Calculated properties

RS-DDH gives Ca2Ga2O5 (space group Ima2) a calculated maximum gap around the Fermi energy of 4.959 eV and a calculated energy of the lowest unoccupied state relative to the highest occupied state of 4.959 eV.

DFT-r2SCAN gives neutral H(i) in Na2SVO4F3 (space group P-1) (calculated in a cell of 44 atoms) a calculated maximum gap around the Fermi energy of 1.279 eV and a calculated energy of the lowest unoccupied state relative to the highest occupied state of 0.000 eV.

DFT-HSE06 gives Zn(Cd) in Rb2MgCdF6 (space group Fm-3m) (1-in-4 replacement) a calculated maximum gap around the Fermi energy of 7.401 eV and a calculated energy of the lowest unoccupied state relative to the highest occupied state of 7.401 eV.

HSE06+D3(BJ) gives neutral O(i) in Zr3SSe5 (space group P3m1) (calculated in a cell of 36 atoms) a calculated maximum gap around the Fermi energy of 0.629 eV and a calculated energy of the lowest unoccupied state relative to the highest occupied state of 0.629 eV.

HSE06+D3(BJ) predicts that neutral Si(Zn) in ZnSiN2 (space group R3m) (calculated in a cell of 28 atoms) has a calculated maximum gap around the Fermi energy of 2.316 eV and a calculated energy of the lowest unoccupied state relative to the highest occupied state of 2.316 eV.

DD-PBE0 predicts that MgCu2SiS4 (space group Pmn21) has a calculated maximum gap around the Fermi energy of 3.088 eV and a calculated energy of the lowest unoccupied state relative to the highest occupied state of 3.088 eV. Measurements on MgCu2SiS4 (Pmn21) find a band gap of 3.2 eV (powder, UV/Vis/NIR diffuse reflectance).

AM05 predicts that Li5AuO4 (space group C2/m) has a calculated maximum gap around the Fermi energy of 2.099 eV and a calculated energy of the lowest unoccupied state relative to the highest occupied state of 2.099 eV.

DD-RSH-CAM predicts that RbMgAuTe2 (space group C2/m) has a calculated maximum gap around the Fermi energy of 3.381 eV and a calculated energy of the lowest unoccupied state relative to the highest occupied state of 3.381 eV.

TM predicts that neutral Va(O) (site 1 of 3) in K2TaNbO6 (space group Imm2) (calculated in a cell of 30 atoms) (remark: doubtful: the moment doesn't fit the electron count, so bands are partly filled on this k-mesh) has a calculated maximum gap around the Fermi energy of 2.068 eV and a calculated energy of the lowest unoccupied state relative to the highest occupied state of 0.000 eV. When undoped KTa0.5Nb0.5O3 (alloy) is measured, the band gap is 3.6 eV.

HSE06+SOC gives AgCdAlTe3 (space group Cm) a calculated maximum gap around the Fermi energy of 1.207 eV and a calculated energy of the lowest unoccupied state relative to the highest occupied state of 1.207 eV.

PBEsol+U predicts that neutral Va(S) (site 1 of 3) in CdZnSSe (space group Pmm2) (calculated in a cell of 24 atoms) has a calculated maximum gap around the Fermi energy of 0.949 eV and a calculated energy of the lowest unoccupied state relative to the highest occupied state of 0.949 eV. In experiments on Cd0.5Zn0.5S0.5Se0.5 (wurtzite, P63mc), the band gap is 2.43 eV (film, 300 K, optical transmission).

DFT-HSE06 predicts that Y(Sr) in SrO2 (space group Cmcm) (1-in-12 replacement) has a calculated maximum gap around the Fermi energy of 3.037 eV, a calculated energy of the lowest unoccupied state relative to the highest occupied state of 3.037 eV, a net spin magnetization integrated over the cell of 1 μB and a highest spin magnetic moment among all atomic sites of 0.501 μB.

MN12-SX predicts that InGa3Al4As8 (space group Pm) has a calculated maximum gap around the Fermi energy of 1.588 eV and a calculated energy of the lowest unoccupied state relative to the highest occupied state of 1.588 eV.

rev-vdW-DF2 predicts that neutral O(i) in HfSn2S3Se3 (space group R3) (calculated in a cell of 36 atoms) has a calculated maximum gap around the Fermi energy of 0.402 eV and a calculated energy of the lowest unoccupied state relative to the highest occupied state of 0.402 eV.

DFT (LDA) gives S substituting for Se (site 2 of 2) in MgSe (space group Pmmn) (4.17% S) a calculated maximum gap around the Fermi energy of 2.250 eV and a calculated energy of the lowest unoccupied state relative to the highest occupied state of 2.250 eV. When undoped MgSe (zinc blende, F-43m) is measured, the band gap is 4.05 eV (300 K).

DFT-PBEsol gives BaCrO4 (space group I41/a) a calculated maximum gap around the Fermi energy of 2.589 eV and a calculated energy of the lowest unoccupied state relative to the highest occupied state of 2.589 eV. When BaCrO4 (Pnma) is measured, the band gap is 2.63 eV (powder, UV-visible diffuse reflectance).

TPSSh gives Ge(Nb) in B-Nb2O5 (1-in-8 replacement) (remark: doubtful) a calculated maximum gap around the Fermi energy of 1.944 eV. In the lab, undoped Nb2O5 (phase not stated) shows a band gap of 3.49 eV (approximate).

DFT-PBEsol gives neutral Li(Si) in Li2In2SiS6 (space group Cc) (calculated in a cell of 44 atoms) a calculated maximum gap around the Fermi energy of 1.454 eV and a calculated energy of the lowest unoccupied state relative to the highest occupied state of 0.242 eV. Experiment gives undoped Li2In2SiS6 (Cc) a band gap of 3.61 eV (powder).

GW (G0W0@PBEsol) gives Sb(Bi) (site 1 of 2) in BiS2 (space group C2/m) (1-in-12 replacement) a calculated maximum gap around the Fermi energy of 1.403 eV and a calculated energy of the lowest unoccupied state relative to the highest occupied state of 1.403 eV. In the lab, undoped BiS2 (C2/m) shows an optical gap of 1.1 eV (at an unstated temperature, by UV-Vis-NIR spectroscopy).

RS-DDH gives a neutral Se vacancy (site 7 of 7) in In8Se7S (space group P3m1) (48-atom cell) a calculated maximum gap around the Fermi energy of 1.031 eV and a calculated energy of the lowest unoccupied state relative to the highest occupied state of 1.031 eV.

DFT-HSE06 gives In(Cd) (site 2 of 2) in Cd2AlBiO6 (space group R3) (1-in-8 replacement) (remark: doubtful) a calculated maximum gap around the Fermi energy of 1.926 eV.

HSE12s gives neutral Si(Ti) (site 3 of 3) in HfTi3Si2C6 (space group P3m1) (calculated in a cell of 48 atoms) a calculated maximum gap around the Fermi energy of 1.689 eV and a calculated energy of the lowest unoccupied state relative to the highest occupied state of 1.689 eV.

M05-2X gives P(N) (site 3 of 6) in Sc4In3AlN8 (space group Pmm2) (1-in-16 replacement) a calculated maximum gap around the Fermi energy of 3.808 eV and a calculated energy of the lowest unoccupied state relative to the highest occupied state of 3.808 eV.

r2SCAN0 predicts that C(O) (site 4 of 5) in triclinic CaGe2O5 (doped with 10% carbon) has a calculated maximum gap around the Fermi energy of 4.334 eV, a calculated energy of the lowest unoccupied state relative to the highest occupied state of 4.334 eV, a net spin magnetization integrated over the cell of 2 μB and a highest spin magnetic moment among all atomic sites of 1.095 μB.